Compound, Space group, Case, measured, Functional, Calculated smallest direct gap [eV]
hexagonal KPb2PF2, "P-6m2, #187", at a pressure of 2 GPa, -, r²SCAN, 1.270
orthorhombic ordered W0.25Mo0.75Te2, "Pmm2, #25", [100] axis strained uniaxially by -1%, -, LDA, 0.782
trigonal InGa4AlP6, "P3m1, #156", -, -, HSE06@PBE, 1.664
Sb2STe2, -, 2D form, -, PBE0@PBE, 2.054
MgZnSiO4, C2/m, -2% uniaxial strain along [010], -, HSE06@PBE, 5.367
tetragonal HfO2, -, at a pressure of 3 GPa, "HfO2 (monoclinic, P21/c) at ambient pressure: smallest direct gap = 5.61 eV (powder, 300 K, diffuse reflectance)", HSE06@PBE, 6.639
rhombohedral B2AsSb, "R3m, #160", [0001] axis strained uniaxially by +2%, -, HSEsol, 2.336
orthorhombic Al3As2Sb, "Imm2, #44", -1% biaxial strain parallel to (001), -, HSE06@PBE, 1.634
wurtzite MgO, -, +2.25% biaxial strain parallel to (0001), "unstrained MgO (magnesia, Fm-3m): band gap = 7.8 eV", GW (G₀W₀@PBE), 5.297
Ga4P2AsSb, I-4, -, -, HSE06@PBE, 1.439
Cu4In3GaO8, P2/m, +1% uniaxial strain along [100], -, HSE06, 1.903
rhombohedral ordered CdS0.6Se0.4, "R3m, #160", -1% biaxial strain parallel to (0001), -, PBE0, 2.274
orthorhombic K2SnTe3, "Cmce, #64", -, -, PBEsol, 0.917
rhombohedral GeSi2N4, "R3m, #160", -, -, PBEsol, 2.560
orthorhombic ScTaO4, "Pbcn, #60", in the unit cell of AlTaO4, -, PBE, 3.667
wurtzite ZnSe, P63mc, -2.4% biaxial strain in the (10-10) plane, "unstrained ZnSe (wurtzite, P63mc): band gap = 2.8 eV", PBEsol+D3, 1.598